DFT (PBEsol) gives Ag incorporated on the Sn sublattice in ilmenite-type cadmium metastannate (12.5% Ag) a calculated widest gap near the Fermi level of 0.844 eV and a calculated gap between filled and empty levels of 0.000 eV. Measurements on undoped CdSnO3 (ilmenite, R-3) find a band gap of 3.07 eV.
DSH gives the neutral Ga vacancy (site 2 of 2) in In2Ga3N5 (No. 44) (30-atom cell) (remark: doubtful) a calculated widest gap near the Fermi level of 1.567 eV and a calculated gap between filled and empty levels of 1.567 eV. Experiment gives In2Ga3N5 (alloy, P63mc) a band gap of 2.05 eV (film, optical transmission).
TPSSh predicts that Sn2Sb2STe4 (No. 164) has a calculated widest gap near the Fermi level of 0.449 eV and a calculated gap between filled and empty levels of 0.449 eV.
CAM-B3LYP gives N substituting for O (next to 2 Fe and 2 Ti) in FeTi2O5 (P-1) (1 in 20) (remark: doubtful) a calculated widest gap near the Fermi level of 3.863 eV.
HISS predicts that a neutral O vacancy (1-fold site) in a sheet of CoTeMoO6 (36-atom cell) (remark: not the ground state) has a calculated widest gap near the Fermi level of 2.239 eV, a calculated gap between filled and empty levels of 2.239 eV, a net spin moment of the cell of 12 μB and a largest spin moment on one atom of 2.715 μB.
DFT (PBEsol) gives the neutral P vacancy (site 4 of 4) in In6AlP7 (No. 8) (28-atom cell) (remark: doubtful: the moment doesn't fit the electron count, so bands are partly filled on this k-mesh) a calculated widest gap near the Fermi level of 0.357 eV and a calculated gap between filled and empty levels of 0.000 eV.
hybrid DFT (HSE06) gives Cd2Zn3Te5 (No. 160) a calculated widest gap near the Fermi level of 1.695 eV and a calculated gap between filled and empty levels of 1.695 eV. When Cd0.4Zn0.6Te (alloy, zinc blende, F-43m) is measured, the optical gap is 1.7 eV (film, direct; thermally evaporated, annealed at 400 C in Ar, UV-VIS-NIR spectroscopy).
AM05 gives S incorporated on the O sublattice (4-fold site) in silver potassium carbonate (No. 73) (1 in 12) a calculated widest gap near the Fermi level of 2.345 eV and a calculated gap between filled and empty levels of 2.345 eV.
hybrid DFT (HSE06) gives Cl substituting for O in Rb2BaO2 (C2/m) (1 in 14) a calculated widest gap near the Fermi level of 0.485 eV.
vdW-DF-cx predicts that neutral interstitial Hf in HfZr3O8 (No. 21) (36-atom cell) (remark: doubtful: a label or description may not fit the structure that was computed) has a calculated widest gap near the Fermi level of 2.873 eV and a calculated gap between filled and empty levels of 0.390 eV.
hybrid DFT (HSE06) gives Ga2NP (No. 8) a calculated widest gap near the Fermi level of 0.746 eV and a calculated gap between filled and empty levels of 0.746 eV.
GW (G₀W₀@r2SCAN) gives the neutral O vacancy (next to 3 Ge and 1 Mg) in Mg4Sn3Ge3O16 (No. 156) (26-atom cell) a calculated widest gap near the Fermi level of 4.105 eV and a calculated gap between filled and empty levels of 4.105 eV.
evGW0@r2SCAN gives Hg incorporated on the Cd sublattice in Cu2CdGeSSe3 (No. 1) (1 in 5) a calculated widest gap near the Fermi level of 0.337 eV and a calculated gap between filled and empty levels of 0.337 eV.
optB86b-vdW predicts that InBiO4 (Cmmm) has a calculated widest gap near the Fermi level of 1.209 eV.
DD-r2SCANH predicts that Mg incorporated on the Zn sublattice in chalcopyrite zinc silicon nitride (1 in 10) has a calculated widest gap near the Fermi level of 5.318 eV and a calculated gap between filled and empty levels of 5.318 eV.
GW (G₀W₀@r2SCAN) gives Mg3Cd4ZnO8 (No. 25) a calculated widest gap near the Fermi level of 1.905 eV and a calculated gap between filled and empty levels of 1.905 eV.
DFT (PBEsol) predicts that Al incorporated on the Si sublattice (site 5 of 5) in Ti3Si5C8 (No. 8) (1 in 10) has a calculated widest gap near the Fermi level of 1.222 eV and a calculated gap between filled and empty levels of 0.000 eV.
HSE06+D3(BJ) gives Cl substituting for Se in Sb2S2Se (R3m) (1 in 7) a calculated widest gap near the Fermi level of 0.966 eV and a calculated gap between filled and empty levels of 0.000 eV. Experimentally, Sb2S2Se (alloy, Pnma) has a band gap of 1.42 eV (film, optical transmission).
hybrid DFT (HSE06) predicts that Be substituting for O in BaNiO3 (P63mc) (4.17% Be) (remark: doubtful) has a calculated widest gap near the Fermi level of 2.199 eV, a calculated gap between filled and empty levels of 2.199 eV, a net spin moment of the cell of 2 μB and a largest spin moment on one atom of 0.856 μB.
DFT (PBEsol) gives RbTlBr3 (No. 148) a calculated widest gap near the Fermi level of 1.510 eV and a calculated gap between filled and empty levels of 0.703 eV.
HSEsol gives K incorporated on the Ca sublattice (site 1 of 2) in tricalcium divanadate (No. 12) (16.7% K) a calculated widest gap near the Fermi level of 4.184 eV, a calculated gap between filled and empty levels of 0.000 eV, a net spin moment of the cell of 1 μB and a largest spin moment on one atom of 0.209 μB. Experimentally, undoped Ca3V2O8 (R3c) has a band gap of 3.55 eV (powder, UV-vis diffuse reflectance).
r2SCANh predicts that Li3RuO4 (No. 13) has a calculated widest gap near the Fermi level of 2.440 eV, a calculated gap between filled and empty levels of 2.440 eV and a largest spin moment on one atom of 2.025 μB.
LAK gives YScN2 (C2/m) a calculated widest gap near the Fermi level of 0.693 eV and a calculated gap between filled and empty levels of 0.693 eV.
WC predicts that BeZn5S3Se3 (Cm) has a calculated widest gap near the Fermi level of 1.701 eV and a calculated gap between filled and empty levels of 1.701 eV.
hybrid DFT (HSE06) predicts that Pt incorporated on the Zr sublattice in zirconium orthogermanate (No. 88) (1 in 4) has a calculated widest gap near the Fermi level of 3.629 eV and a calculated gap between filled and empty levels of 3.629 eV.
DFT-LDA gives MoW3Te8 (No. 44) a calculated widest gap near the Fermi level of 0.831 eV and a calculated gap between filled and empty levels of 0.831 eV.
hybrid DFT (HSE06) predicts that the neutral O vacancy (site 2 of 4) in BaGa4O7 (No. 15) (24-atom cell) has a calculated widest gap near the Fermi level of 3.522 eV and a calculated gap between filled and empty levels of 3.522 eV.
HSE06+D3(BJ) predicts that Zr incorporated on the Bi sublattice (site 3 of 3) in Bi3InTe6 (No. 8) (1 in 9) has a calculated widest gap near the Fermi level of 0.548 eV and a calculated gap between filled and empty levels of 0.000 eV.
DD-RSH-CAM predicts that K3Ta2BiO9 (P-3m1) has a calculated widest gap near the Fermi level of 3.754 eV and a calculated gap between filled and empty levels of 3.754 eV.
SCAN+rVV10 gives a nanosheet of HgGaTeI a calculated widest gap near the Fermi level of 1.719 eV and a calculated gap between filled and empty levels of 1.719 eV.
DFT (r2SCAN) predicts that a neutral In antisite on the Bi site in Bi2InSe4I (No. 12) (24-atom cell) has a calculated widest gap near the Fermi level of 1.152 eV and a calculated gap between filled and empty levels of 1.152 eV.
hybrid DFT (HSE06) predicts that vanadium incorporated on the Sn sublattice in Sr2PbO4-type dicadmium stannate (1 in 4) has a calculated widest gap near the Fermi level of 2.055 eV, a calculated gap between filled and empty levels of 2.055 eV, a net spin moment of the cell of 1 μB and a largest spin moment on one atom of 0.861 μB.